Calculated properties

Task: estimate the HSE result for strontium hexafluoroplumbate in R$\bar{3}$m, rhombohedral (in the SrGeF$_{6}$ lattice).
Answer: computed E$_{gap}$ 5.45 eV

Task: estimate the r²SCAN result for Y$_{2}$LuAlO$_{6}$ in R$\bar{3}$, rhombohedral.
Answer: lowest zone-center optical phonon frequency (negative if imaginary) 136.4 cm⁻¹, average lattice thermal conductivity at 300 K 5.553 W/(m K), 300 K lattice thermal conductivity (LTC) transverse to the c axis 5.931 W/(m K), lattice contribution to the c-axis thermal conductivity at 300 K 4.798 W/(m K) and isotropic average of the lattice thermal conductivity tensor at 300 K in the absence of isotopic disorder 5.554 W/(m K)

Q: What does GGA-PBEsol give for Sc$_{3}$MgGa$_{2}$ in P4/mmm, tetragonal?
A: The near-Fermi-level density of states (DOS, window half-width ≈ 0.2 eV) is 0.647 states/eV per atom, the G$_{Hill}$ is 36.87 GPa, the polycrystalline Young's modulus (Hill) is 94.19 GPa, the elastic stiffness c11 is 90.86 GPa, the elastic stiffness c12 is 63.56 GPa and the elastic stiffness c13 is 60.88 GPa.

Task: estimate the HSE result for Cs4SiGeS6 in Cm (at 4 GPa) (remark: without LO-TO splitting).
Answer: maximum zone-center phonon frequency (no LO-TO splitting) 610 cm⁻¹

Task: estimate the r2SCAN+rVV10 result for CuSnF$_{6}$ in P$\bar{1}$, triclinic (-4.5% axial strain along [010] at fixed cross-section).
Answer: largest atomic spin magnetic moment 0.815 μB, total energy per atom referenced to zero strain 4.926 meV/atom and uniaxial stress (tension positive) -3.022 GPa

Q: What does HSE give for InGa$_{2}$P$_{2}$Sb in Imm2, orthorhombic (-0.75% uniaxial strain parallel to [010])?
A: The lattice constant a is 4.093 Å, the cell length b is 4.099 Å, the c is 17.63 Å, the theoretical density is 4.917 g/cm3, the ⟨d$_{NN}$⟩ is 2.471 Å and the shortest Ga–neighbor distance in the first coordination shell is 2.418 Å.

Q: What does PBEsol+D3+SOC give for In4GaAs5 in I-4?
A: The computed E$_{gap}$ is 0.00 eV.
In the lab, In0.8Ga0.2As (alloy, zinc blende, F-43m) shows a band gap of 0.55 eV (film, 77 K, photoluminescence).

Q: What does vdW-DF2 give for K2Y2SeS3 in Cm?
A: The E$_{f}$ is -2.16 eV atom⁻¹.

Task: estimate the HSE result for Y3ScC2 in R-3m.
Answer: v$_{t}$ (polycrystal) 3.008 km s⁻¹ and Debye temperature from elastic constants 357.5 K

Q: What does AM05 give for Cs$_{2}$SN$_{2}$ in R$\bar{3}$m, rhombohedral?
A: The average electron effective mass is 1.18 m_0.

Task: estimate the HISS result for Sc$_{3}$Ni$_{6}$Zn$_{2}$In in Immm, orthorhombic.
Answer: computed E$_{gap}$ 0.00 eV

Task: estimate the SevenNet-0 (machine-learned potential) result for Ba$_{2}$SrMgO in P4/mmm, tetragonal.
Answer: G$_{Hill}$ 13.55 GPa, polycrystalline Young's modulus (Hill) 35.75 GPa, largest normal-mode wavenumber at the simulation cell's Brillouin-zone center 201.0 cm⁻¹, ν$_{VRH}$ 0.319, polycrystalline longitudinal sound velocity 3.592 km s⁻¹ and v$_{t}$ (polycrystal) 1.852 km s⁻¹

Task: estimate the LDA result for MnRuPdAl in F-43m (on the lattice of MnRuNiAl).
Answer: magnetization M 0.96 μB/atom

Q: What does r²SCAN give for Mg$_{2}$CdHgS$_{3}$Se in Pm, monoclinic?
A: The average volume per atom is 25.0 Å^3/atom.

Task: estimate the GGA-PBEsol result for B$_{4}$Al$_{3}$NP$_{6}$ in R3m, rhombohedral (remark: without LO-TO splitting).
Answer: maximum zone-center phonon frequency (no LO-TO splitting) 868 cm⁻¹

Q: What does DD-RSH-CAM give for AlB$_{2}$As$_{3}$ in P3m1, trigonal?
A: The computed E$_{gap}$ is 1.03 eV.

Q: What does r²SCAN give for MgB2C2 in Pnnm (+5.4% shear strain between [010] and [001])?
A: The static dielectric constant ε$_{0}$ is 12.2.

Q: What does optB88-vdW give for K$_{2}$Sn$_{2}$TeSe$_{5}$ in P1, triclinic?
A: The computed E$_{gap}$ is 1.03 eV.

Q: What does GGA-PBEsol give for KAlSe$_{2}$ in R$\bar{3}$m, rhombohedral?
A: The Debye temperature from elastic constants is 307.8 K.

Task: estimate the r2SCAN+SOC result for Al$_{5}$PSb$_{4}$ in R3m, rhombohedral.
Answer: E$_{f}$ -0.31 eV atom⁻¹

Task: estimate the LDA result for Li$_{12}$BiSb$_{3}$ in Pm$\bar{3}$m, cubic.
Answer: average volume per atom 16.7 Å^3/atom

Task: estimate the GGA-PBEsol result for InB$_{3}$N$_{4}$ in P$\bar{4}$3m, cubic (+2% (111) biaxial strain, out-of-plane dimension fixed).
Answer: computed minimum direct energy gap 3.240 eV

Q: What does GGA-PBEsol give for MgZn$_{3}$Se$_{4}$ in Pmm2, orthorhombic?
A: The v$_{t}$ (polycrystal) is 2.235 km s⁻¹ and the Debye temperature from elastic constants is 261.1 K.

Task: estimate the r²SCAN result for L21 TiCo$_{2}$Si.
Answer: near-Fermi-level density of states (DOS, window half-width ≈ 0.2 eV) 0.215 states/eV per atom, Fermi-surface average of v$_{F}$ 4.241 10⁵ m/s, spin polarization near the Fermi level 100 % and largest atomic spin magnetic moment 1.163 μB